We ran r2SCANh on La3In2Ga3O12 [Ia-3d] and found that its atomic volume is 13.5 Å³/atom.
When the (130) orthorhombic Ca5Ge2As6 surface [Pbam] is calculated with r²SCAN, the surface energy per unit area is 0.69 J m⁻².
When corundum-type In2O3 [R-3c] is calculated with r2SCANh, the formation enthalpy is -1.83 eV per atom. As measured, it has a formation enthalpy of -925.92 kJ/mol (α, 298 K).
When ZrNi4In [F-43m] is calculated with r²SCAN, the elastic shear modulus is 74 GPa and the E is 196 GPa.
When cubic Zr2CoNi [Fm-3m] is calculated with r²SCAN, the elastic shear modulus is 49 GPa and the E is 131 GPa.
We ran r2SCANh on tetragonal Sr16Ge16O47S [I4/mmm] and found that its computed band-gap energy (incl. SOC) is 1.17 eV, its mass density is 6.26 g/cc and its energy above the convex hull of competing phases is 123 meV atom⁻¹.
We ran r2SCAN+rVV10 on orthorhombic Ba2TiS4 [Pnma] and found that its computed energy band gap is 2.40 eV.
We ran r²SCAN on the (110) tetragonal ScTiO surface [P4/nmm] (remark: on (110), with the saddle 0.42 eV below the gas) and found that its r2SCAN E_act for surface dissociation of NH3 (gas-phase initial state) is 0.00 eV.
We ran r²SCAN on tetragonal MgZr4N5 [I4/m] (remark: 100% if the elements aren't told apart) and found that its Wulff area ratio A_{hkl}/A_total for the dominant form is 67 %.
When the (11-21) hexagonal PrPt5 surface [P6/mmm] is calculated with r²SCAN, the WF is 4.69 eV.
We ran r²SCAN on the (11-21) hexagonal TiCrAs surface [P-62m] and found that its surface energy per unit area is 1.35 J m⁻².
We ran r²SCAN on the (010) surface of ScHf2Sn [Cmcm] and found that its WF is 3.42 eV.
We ran r²SCAN on the (112) orthorhombic Sr2Pd3Sb3 surface [Immm] and found that its WF is 3.88 eV.
We ran GGA-PBEsol on the (10-10) hexagonal Zr5NiSb3 surface [P63/mcm] (no spin) and found that its surface energy per unit area is 1.33 J m⁻².
We ran r2SCAN+rVV10 on H_i in trigonal MgZn4Te5 [P3m1] and found that its binding energy E_b of one inserted H atom is -1.79 eV, its partial atomic volume of a single added H atom is 0.7 Å3 and its change in total cell magnetisation on addition of one hydrogen atom is 1 μB.
We ran r²SCAN on hexagonal Ni6Si2B [P-62m] and found that its formation enthalpy is -0.47 eV per atom.
We ran r²SCAN on S_i in cubic Mo3Zn2N [P4132] (remark: with one N atom pushed out of its site, with the framework broken) and found that its binding energy E_b of one inserted S atom is -2.74 eV.
When cubic Y3Ni6Ga2 [Im-3m] is calculated with r²SCAN, the mass density is 7.27 g/cc, the energy above the convex hull of competing phases is -12 meV atom⁻¹, the E_coh is 4.69 eV per atom and the total density of states (TDOS) at E_F is 0.64 per eV per atom.
We ran r²SCAN on the (010) CrB-type calcium monosilicide surface and found that its surface energy per unit area is 0.55 J m⁻².
We ran r²SCAN on orthorhombic Hf2ZrAlN [Cmcm] and found that its elastic shear modulus is 105 GPa and its E is 258 GPa.
When K2ZnTe2 [Ibam] is calculated with QSGW with the vertex, the fundamental gap from vertex-corrected quasiparticle self-consistent GW is 3.86 eV and the lowest direct QP bandgap (QSGW incl. vertex correction) is 3.96 eV. As measured, it has a band gap of 3.0 eV (powder, optical).
We ran r²SCAN on tetragonal LiIr4Al3 [I4/mmm] and found that its mass density is 13.65 g/cc, its energy above the convex hull of competing phases is 12 meV atom⁻¹, its E_coh is 6.00 eV per atom and its total density of states (TDOS) at E_F is 0.23 per eV per atom.
When monoclinic SrCa(O2)2 [C2] is calculated with r2SCAN+rVV10, the atomic volume is 13.6 Å³/atom.
We ran r²SCAN on orthorhombic CaSc2Cu4Si4 [Immm] and found that its elongation of the Wulff shape is 1.02, its flatness of the crystal's equilibrium form is 1.05, its Wulff area ratio A_{hkl}/A_total for the dominant form is 36 %, its weighted surface energy of the Wulff shape is 1.468 J m⁻², its E_f of a 5 nm nanoparticle is -0.395 eV per atom and its equilibrium morphology sphericity is 0.95.